DFT results

[r2SCANh] germanium monoxide (GeO) (P212121): volume = 15.3 Å³ per atom
[r2SCAN] ordered AgIn0.5Ga0.5S2 (I-42m): volume = 23.0 Å³ per atom
[r2SCAN] Ta4GeC2 (Cmcm): volume = 13.7 Å³ per atom
[r2SCAN] Ti-Co-In compound Ti5Co6In (Cmmm): volume = 13.6 Å³ per atom
[r2SCANh] NaN3 (R-3m): volume = 14.3 Å³ per atom
[r2SCAN+rVV10] 1T-ferrous chloride (P-3m1): volume = 21.1 Å³ per atom [measured: FeCl2 (R-3m): volume 21.91 Å³/atom (diffraction)]
[r2SCAN+U] Li3V2H2P4O16 (P1): volume = 10.2 Å³ per atom
[r2SCAN] vanadium boride V3B4 (Immm): volume = 8.4 Å³ per atom [measured: volume 8.62 Å³/atom (295 K, diffraction)]
[r2SCAN+rVV10] strontium thiogallate (SrGa2S4) (Cccm): volume = 23.4 Å³ per atom
[r2SCAN+rVV10] CsSb2S4 (P-1): volume = 28.1 Å³ per atom
[r2SCAN] ErScB2O6 (R-3): volume = 10.7 Å³ per atom
[rev-vdW-DF2] GeS2 (I-42d): volume = 23.7 Å³ per atom [measured: volume 22.88 Å³/atom (diffraction)]